First-principles data

ordered Ir2Te1.25S1.75 in P1, +2.4% (001) biaxial strain by r2SCAN meta-GGA → a-axis length 6.561 Å, b lattice parameter 6.733 Å, unit-cell edge length c 8.827 Å, density 10.22 g/cm³, avg. NN distance rNN 2.458 Å, shortest Te–X distance (X in the first shell) 2.544 Å
CuGe2P3 in Imm2 by r2SCAN meta-GGA → a-axis length 3.784 Å, b lattice parameter 11.31 Å, unit-cell edge length c 5.366 Å, density 4.365 g/cm³, avg. NN distance rNN 2.270 Å; vs observed: CuGe2P3 (phase not stated): density 4.318 g/cm³
HfV2WO10 in P4, external pressure of 10 GPa by r2SCAN meta-GGA → a-axis length 6.422 Å, unit-cell edge length c 3.913 Å, density 6.422 g/cm³, avg. NN distance rNN 1.738 Å, distance from W to its farthest first-shell neighbor 1.900 Å, ΔV/V -14.07 %
Fe3Ir3Co8 in Cmmm, +3% uniaxial strain along [010] by GGA-PBEsol → a-axis length 3.573 Å, b lattice parameter 25.57 Å, unit-cell edge length c 3.538 Å, density 12.49 g/cm³, avg. NN distance rNN 2.470 Å, shortest Ir–X distance (X in the first shell) 2.514 Å
Zn3CdHgSeTe4 in Pm, -1.5% uniaxial strain along [010] by r2SCAN meta-GGA → a-axis length 7.654 Å, b lattice parameter 4.325 Å, unit-cell edge length c 18.21 Å, density 6.121 g/cm³, avg. NN distance rNN 2.637 Å, shortest Hg–X distance (X in the first shell) 2.773 Å
HgInTeI in P3m1 by HSE06+D3 → a-axis length 4.337 Å, unit-cell edge length c 9.175 Å, density 6.331 g/cm³, avg. NN distance rNN 2.797 Å, shortest In–X distance (X in the first shell) 2.670 Å, distance from In to its farthest first-shell neighbor 2.837 Å
VCoGe in Pnma, +2% biaxial strain in the (100) plane by r2SCAN meta-GGA → a-axis length 5.910 Å, b lattice parameter 3.704 Å, unit-cell edge length c 7.040 Å, density 7.865 g/cm³, avg. NN distance rNN 2.398 Å, shortest Ge–X distance (X in the first shell) 2.324 Å
CaAg2Se4 in I4_1/a, external pressure of 1 GPa by r2SCAN meta-GGA → a-axis length 7.367 Å, unit-cell edge length c 12.41 Å, density 5.638 g/cm³, avg. NN distance rNN 2.569 Å, shortest Ag–X distance (X in the first shell) 2.493 Å, distance from Ag to its farthest first-shell neighbor 2.521 Å
LaZn4Ga2 in Cmmm by r2SCAN meta-GGA → a-axis length 4.238 Å, b lattice parameter 14.11 Å, unit-cell edge length c 4.210 Å, density 7.125 g/cm³, avg. NN distance rNN 2.639 Å, shortest La–X distance (X in the first shell) 3.242 Å
RuPd8 in I4/mmm by r2SCAN meta-GGA → a-axis length 8.305 Å, unit-cell edge length c 3.906 Å, density 11.74 g/cm³, avg. NN distance rNN 2.741 Å
Zr2Si in I4/mcm by r2SCAN meta-GGA → a-axis length 6.632 Å, unit-cell edge length c 5.292 Å, density 6.008 g/cm³, avg. NN distance rNN 2.768 Å, shortest Si–X distance (X in the first shell) 2.646 Å, distance from Si to its farthest first-shell neighbor 2.829 Å; vs observed: a = 6.568 Å (CuAl2 type), density 5.96 g/cm³ (C16, calculated from X-ray cell)
NOClF4 in I4cm, external pressure of 0.5 GPa by HSE06+D3 → a-axis length 6.048 Å, unit-cell edge length c 10.68 Å, density 2.404 g/cm³, avg. NN distance rNN 1.577 Å, shortest O–X distance (X in the first shell) 1.086 Å, distance from O to its farthest first-shell neighbor 1.086 Å
SrCaS2O8 in R-3, -1.6% [0001] uniaxial strain by HSE06 hybrid DFT → a-axis length 4.997 Å, unit-cell edge length c 21.65 Å, density 3.403 g/cm³, avg. NN distance rNN 1.653 Å, shortest O–X distance (X in the first shell) 1.464 Å, distance from O to its farthest first-shell neighbor 1.468 Å
Ge2Ga2Te5 in P-3m1, +0.5% (0001) biaxial strain by r2SCAN+rVV10 → a-axis length 4.104 Å, unit-cell edge length c 16.67 Å, density 6.300 g/cm³, avg. NN distance rNN 2.820 Å, shortest Ge–X distance (X in the first shell) 2.887 Å, distance from Ge to its farthest first-shell neighbor 2.951 Å
Fr2ZnCdAs2 in P-6m2 by r2SCAN meta-GGA → a-axis length 4.442 Å, unit-cell edge length c 12.04 Å, density 6.245 g/cm³, avg. NN distance rNN 3.019 Å, shortest Fr–X distance (X in the first shell) 3.927 Å, distance from Fr to its farthest first-shell neighbor 4.442 Å
In2Ga5P6Sb in R3m, +2.25% (0001) biaxial strain by HSE06 hybrid DFT → a-axis length 4.105 Å, unit-cell edge length c 68.44 Å, density 4.418 g/cm³, avg. NN distance rNN 2.412 Å, shortest Sb–X distance (X in the first shell) 2.574 Å, distance from Sb to its farthest first-shell neighbor 2.811 Å
Co2PtAl4 in C2/m, R-3m order with 100% unlike pairs by r2SCAN meta-GGA → a-axis length 7.065 Å, b lattice parameter 4.079 Å, unit-cell edge length c 6.928 Å, density 7.445 g/cm³, avg. NN distance rNN 2.425 Å
TaW3Se8 in Imm2, +0.5% uniaxial strain along [100] by r2SCAN+D3(BJ) → a-axis length 3.357 Å, b lattice parameter 25.89 Å, unit-cell edge length c 5.778 Å, density 9.020 g/cm³, avg. NN distance rNN 2.538 Å, shortest W–X distance (X in the first shell) 2.528 Å
H4MnO2Cl2 in C2/m, -3% uniaxial strain along [001] by r2SCAN meta-GGA (remark: not the ground state) → a-axis length 7.419 Å, b lattice parameter 8.696 Å, unit-cell edge length c 3.573 Å, density 2.356 g/cm³, avg. NN distance rNN 1.380 Å, shortest H–X distance (X in the first shell) 0.976 Å; vs observed: H4MnO2Cl2 (C2/m): a = 7.406, b = 8.803, c = 3.688 Å (298 K, X-ray powder diffraction, on the paper's own axes); unstrained H4MnO2Cl2 (C2/m): density 2.259 g/cm³ (298 K, X-ray diffraction)
VTi2Si3C6 in P3m1, external pressure of 4 GPa by r2SCAN meta-GGA → a-axis length 3.146 Å, unit-cell edge length c 15.74 Å, density 3.730 g/cm³, avg. NN distance rNN 1.910 Å, shortest Si–X distance (X in the first shell) 1.873 Å, distance from Si to its farthest first-shell neighbor 1.909 Å
Mo2Co3 in P3m1, external pressure of 12 GPa by GGA-PBEsol → a-axis length 2.594 Å, unit-cell edge length c 20.37 Å, density 10.32 g/cm³, avg. NN distance rNN 2.463 Å, mean bond length between the Co site and its 12 nearest neighbours 2.530 Å
C26H10F2N4S2 in P-1, external pressure of 2 GPa by HSE06+D3 → a-axis length 6.794 Å, b lattice parameter 7.593 Å, unit-cell edge length c 8.833 Å, density 1.776 g/cm³, avg. NN distance rNN 1.215 Å, shortest H–X distance (X in the first shell) 1.077 Å; vs observed: C26H10F2N4S2 (P-1): a = 7.161, b = 7.949, c = 9.108 Å (on the paper's own axes)
C2H4P4 in Cc, external pressure of 3 GPa by HSE06+D3 → a-axis length 5.902 Å, b lattice parameter 13.60 Å, unit-cell edge length c 6.942 Å, density 1.880 g/cm³, avg. NN distance rNN 1.451 Å, shortest P–X distance (X in the first shell) 1.413 Å
KLiSn4Cl10 in I422, external pressure of 1.5 GPa by r2SCAN meta-GGA → a-axis length 7.697 Å, unit-cell edge length c 13.52 Å, density 3.631 g/cm³, avg. NN distance rNN 2.708 Å, shortest Cl–X distance (X in the first shell) 2.617 Å, distance from Cl to its farthest first-shell neighbor 3.655 Å